Calculated properties

orthorhombic Zn$_{2}$HfO$_{4}$ in No. 65 | OFR2 | cell volume per atom 12 A^3/atom
tetragonal TaGeSi in No. 123 | PET-OMat-S (machine-learned potential) | cell volume per atom 16 A^3/atom
rhombohedral Ba$_{2}$NF in No. 166, pressurized to 2 GPa | DFT (PBEsol) | cell volume per atom 22 A^3/atom
monoclinic Pb$_{2}$GeSiS$_{8}$ in No. 12 | DFT (PBEsol) | cell volume per atom 22 A^3/atom
monoclinic tritin tetraoxide in No. 14, +3.6% (100) biaxial strain | DFT-LDA | cell volume per atom 16 A^3/atom
orthorhombic WRu$_{2}$Ir in No. 40 | r²SCAN+SOC | cell volume per atom 14 A^3/atom
CuGaSeTe in I212121 | r2SCAN meta-GGA | cell volume per atom 25 A^3/atom
GaInAl2O6 in P-3m1 | SevenNet-l3i5 (machine-learned potential) | cell volume per atom 11 A^3/atom
tetragonal ScGaAlN$_{3}$ in No. 107 | r2SCAN meta-GGA | cell volume per atom 10 A^3/atom
Cs2KMoCl6 in Fm-3m | OFR2 | cell volume per atom 30 A^3/atom
zincblende boron monophosphide in No. 216, -2.4% (111) biaxial strain | DFT (PBEsol) | cell volume per atom 11 A^3/atom; vs measured: unstrained BP (F-43m): volume 11.77 Å³/atom (diffraction)
monoclinic MgZn$_{3}$Se$_{2}$Te$_{2}$ in No. 6 | AM05 | cell volume per atom 27 A^3/atom
monoclinic CsRbK$_{2}$Au$_{2}$Sb$_{2}$ in No. 6 | MACE-MPA-0 (machine-learned potential) | cell volume per atom 38 A^3/atom
PdTe in Cmcm | optB88-vdW | cell volume per atom 23 A^3/atom; vs measured: PdTe (P63/mmc): volume 21.17 Å³/atom (diffraction)
cubic ZrIrCoAl in No. 216 | r2SCAN meta-GGA | cell volume per atom 15 A^3/atom
tetragonal V$_{2}$In in No. 139, -3% (001) biaxial strain | DFT (PBEsol) | cell volume per atom 15 A^3/atom
AgGa2Ge in P4/mmm | PET-OMAD-S (machine-learned potential) | cell volume per atom 18 A^3/atom
monoclinic K$_{2}$Tl$_{3}$InI$_{6}$ in No. 5 | r²SCAN+SOC | cell volume per atom 44 A^3/atom
tetragonal Cd$_{2}$STe in No. 122 | HSE06 hybrid DFT | cell volume per atom 30 A^3/atom
triclinic Ag$_{2}$Zn$_{2}$In$_{2}$TeSe$_{5}$ in No. 1 | r2SCAN meta-GGA | cell volume per atom 27 A^3/atom
monoclinic SnBrI$_{3}$ in No. 4, pressurized to 3 GPa | PET-OMAD-S+D3(BJ) (machine-learned potential) | cell volume per atom 32 A^3/atom
orthorhombic TaWMo$_{4}$ in No. 65, -3% (010) biaxial strain | DFT (PBEsol) | cell volume per atom 15 A^3/atom
TiGeO4 in Cmmm, +1.5% uniaxial strain along [001] | BLYP | cell volume per atom 11 A^3/atom
ZrNb2CN2 in I4mm | PET-MAD-S 1.6 (machine-learned potential) | cell volume per atom 12 A^3/atom